Computed values

## ilmenite TiFeO3
HSEsol results
net magnetic moment: 0.80 μB per atom

## Mg3Hg3SeS5 (Cm)
GGA-PBE results
volume: 25.6 Å³ per atom

## θ-Al2Cu (I4/mcm)
WC results
remark: doubtful: it includes the strain energy of another functional's geometry
formation energy: -0.18 eV per atom
expt.: formation enthalpy = -9.75 kcal/mol (298 K)

## In2NAs(100) (Pmn21), 7.8 Å film
PBE+D3(BJ) results
remark: doubtful: it includes the strain energy of another functional's geometry
surface energy: 0.55 J/m²

## TiSn3O8 (R-3)
rigid-ion Morse (force field) results
volume: 10.8 Å³ per atom

## Nb2CN (R-3m)
GGA-PBEsol results
density of states within about 0.4 eV of the Fermi level: 0.332 states/eV per atom

## L12 TaCo3(111), 4.1 Å film
MS2 results
remark: doubtful: it includes the strain energy of another functional's geometry
surface energy: 3.23 J/m²

## SrIrP (P213), P-site As, 25% As
GGA-PBE results
density of states within about 0.4 eV of the Fermi level: 0.252 states/eV per atom

## La2Pt3AuSi4 (C2)
GGA-PBEsol results
lattice constant a: 6.104 Å
lattice constant b: 9.969 Å
lattice constant c: 6.103 Å

## WC-type niobium mononitride (P-6m2), Nb-site Ta, 1 in 18
GGA-PBE results
density of states within about 0.4 eV of the Fermi level: 0.121 states/eV per atom

## VTi3Si4 (Pmmm), Ti-site Zr (site 3 of 3), 1 in 12
r²SCAN results
remark: doubtful: it includes the strain energy of another functional's geometry
substitution energy: 0.29 eV

## In5AlP6 (Pm), In-site Cd (site 2 of 5), 1 in 10
GGA-PBE results
lattice constant a: 7.176 Å
lattice constant b: 4.143 Å
lattice constant c: 10.23 Å
mean distance from the doped site to its 4 nearest neighbours: 2.560 Å
change in volume per atom: -0.231 %

## Pt10AuAlAs2 (Pmmm)
GGA-PBE results
volume: 16.4 Å³ per atom

## zirconium(IV) sulfide (P63mc)
r²SCAN+rVV10 results
remark: doubtful: it includes the strain energy of another functional's geometry
formation energy: -1.85 eV per atom
expt.: ZrS2 (P-3m1): formation enthalpy = -573 kJ/mol, or -1.98 eV/atom (powder, assessed value from the OECD NEA thermochemical review)

## S-phase MgCuAl2, Cu-site Li, 25% Li
PBE+D3 results
density of states within about 0.4 eV of the Fermi level: 0.271 states/eV per atom

## lithium metasilicate(110) (Cmc21), 9.2 Å film
r²SCAN results
computed band gap: 5.04 eV

## MoSeTe (P3m1), nanosheet, 1 layer
rVV10 results
remark: doubtful
electron affinity: 4.29 eV

## Mg3Cd3SeTe5 (Cm)
MACE-MPA-0+D3(BJ) (machine-learned potential) results
formation energy: -0.63 eV per atom

## PdAu3 (Fm-3m)
EAM (force field) results
remark: doubtful: the cell and its end members may not have kept one structure
energy of mixing from Au and Pd in the Im-3m structure: -25.84 meV/atom

## Ga (Cmce), Si substituting for Ga, 1 in 32
GGA-PBEsol results
mean distance from the doped site to its 7 nearest neighbours: 2.649 Å
change in volume per atom: -0.258 %

## Sn2Ge2SeS2Te (Pm)
rev-vdW-DF2 results
remark: doubtful: the gap is so narrow that the bands may be inverted
hole mass (harmonic mean over directions): 0.283 m_e

## CsTlSnCl6 (F-43m)
PET-OMAD-S (machine-learned potential) results
highest zone-centre vibration of the computed cell: 296.6 cm⁻¹

## Fe2Ni (I4/mmm)
PET-OMat-S (machine-learned potential) results
volume: 11.4 Å³ per atom

## W2Mo2Se7Te (Cm), Te-site As, 1 in 4
r²SCAN results
computed widest gap near the Fermi level: 0.913 eV
computed gap between filled and empty levels: 0.000 eV